formula	space group	case	observed	functional	cell volume per atom [Å^3/atom]
CoAl2Cu	P4/mmm, No. 123	-	-	DFT (PBEsol)	12.1
Zn4SSe2Te	Pmm2, No. 25	-	-	PET-MAD-S 1.6 (machine-learned potential)	23.3
Nb4CP2N	P-3m1, No. 164	-	-	PET-OMat-S (machine-learned potential)	13.8
PtNiGe2Si2	R-3m, No. 166	-	-	HSE06 hybrid DFT	15.6
TaTiMn4	F-43m, No. 216	-	-	AM05	12.4
Zn2SnTe4	I-4, No. 82	-	-	SevenNet-l3i5+D3(BJ) (machine-learned potential)	30.9
Li2MgCdBiSb	Pmm2, No. 25	-	-	DFT-LDA	24.3
CoFe3Cu	P2/m, No. 10	-	-	r2SCAN meta-GGA	11.7
Mg2AuZn3	R-3m, No. 166	-	-	r2SCAN meta-GGA	16.5
WNi4	I4/m, No. 87	-1.2% [110] uniaxial strain	unstrained WNi4 (I4/m): volume = 11.67 Å³/atom (diffraction)	r2SCAN meta-GGA	11.3
In2Al2P3As	P3m1, No. 156	-	-	r2SCAN+rVV10	23.4
Ca4Sn2SeO7	Pm, No. 6	-	-	r2SCAN meta-GGA	14.6